Simulation summary

At the PET-OMat-S (machine-learned potential) level, TlGeSbCl6 (space group P312, no. 149) shows a volume of 33 Å³/atom.
According to DFT (r2SCAN), PdSr2O3 (space group Immm, no. 71) has a volume of 15 Å³/atom. Experiment gives it a volume of 15.10 Å³/atom (diffraction).
At the HSE06+D3 level, tetrafluoroethylene (space group P21/c, no. 14) (at 1 GPa) shows a volume of 12 Å³/atom.
According to DFT (LDA), V2RbCsN4 (space group F-43m, no. 216) (uniaxially strained by +2% along [110]) has a volume of 17 Å³/atom.
According to DFT-PBEsol, Ca2SrNa3AsSb2 (space group Amm2, no. 38) has a volume of 28 Å³/atom.
According to optB88-vdW, Ag2CaSiS4 (space group I222, no. 23) has a volume of 22 Å³/atom.
At the GFN1-xTB (tight binding) level, ordered Sn0.25Ge0.125Si0.625 (space group Pmm2, no. 25) shows a volume of 24 Å³/atom.
According to DFT (r2SCAN), Ga2InB2P5 (space group Cm) has a volume of 17 Å³/atom.
According to DFT (r2SCAN), Tl2RbKO2 (space group Cm, no. 8) has a volume of 25 Å³/atom.
At the PET-MAD-S 1.6+D3(BJ) (machine-learned potential) level, Mg5Zn2O7 (space group I4/mmm) (at 10 GPa) shows a volume of 9 Å³/atom.
At the DFT-PBEsol level, SnNi6As (space group P4/mmm, no. 123) shows a volume of 12 Å³/atom.
At the DFT-PBEsol level, lanthanum tantalate (space group I41/a, no. 88) (ε_biax = +3.6% in the (001) plane) shows a volume of 14 Å³/atom. As measured, unstrained LaTaO4 (Cmc21) has a volume of 13.61 Å³/atom (diffraction).
At the SCAN level, MgBa3O (space group Pm-3m, no. 221) (ε_biax = +1% in the (001) plane) shows a volume of 35 Å³/atom.
According to PET-OMAD-S (machine-learned potential), AlB4N3P2 (space group R3m, no. 160) (ε_biax = -3% in the (0001) plane) has a volume of 9 Å³/atom.
At the PET-OMAD-S (machine-learned potential) level, SnCa3Sr3S8 (space group R-3m, no. 166) (uniaxially strained by +3% along [11-20]) shows a volume of 26 Å³/atom.
At the hybrid DFT (HSE06) level, Al3NP2 (space group Imm2, no. 44) (at 20 GPa) shows a volume of 14 Å³/atom.